DFT results

Task: estimate the PBEsol result for CaZnOS [P63mc].
Answer: computed smallest valence-to-conduction band gap at the same k-point 2.744 eV
As measured, it has a band gap of 4.27 eV (powder, diffuse reflectance).

Task: estimate the r2SCAN result for ordered Cs₀.₂₅K₀.₂₅Rb₀.₅LiTe [I4mm] (ε_biax = -1.5% in the (001) plane).
Answer: out-of-plane strain normal to (001) 1.459 %

Q: What does PBEsol give for O₂SrZn [Pnma]?
A: The volume per atom is 13.5 Å³/atom.
Measurements on it find a volume of 13.90 Å³/atom (diffraction).

Task: estimate the HLE17 result for BaCa2S3 [P-3m1].
Answer: electron effective mass 0.54 m0

Q: What does HSE06 give for Ba3CaTe4 [Cmmm]?
A: The computed band-gap energy is 2.28 eV.

Task: estimate the LDA result for VS2 [R-3m] (+0.8% biaxial strain in the (0001) plane).
Answer: net magnetization 0.00 μB per atom

Q: What does r²SCAN+SOC give for MoPt₂ [Immm] (ε_biax = -1.6% in the (100) plane)?
A: The DOS within ~0.2 eV of EF is 0.597 states/eV per atom, the ⟨vF⟩ is 5.108 10⁵ m/s, the strain energy is 13.80 meV/atom and the mean biaxial stress (tension positive) is -9.289 GPa.

Q: What does PBEsol give for LaNi₄Zn₂ [I4/mmm]?
A: The DOS within ~0.2 eV of EF is 0.711 states/eV per atom, the isotropic shear modulus μ (Hill approximation) is 45.19 GPa, the VRH-averaged elastic modulus E is 121.6 GPa, the C11 is 193.8 GPa, the C12 is 115.1 GPa and the C13 is 91.96 GPa.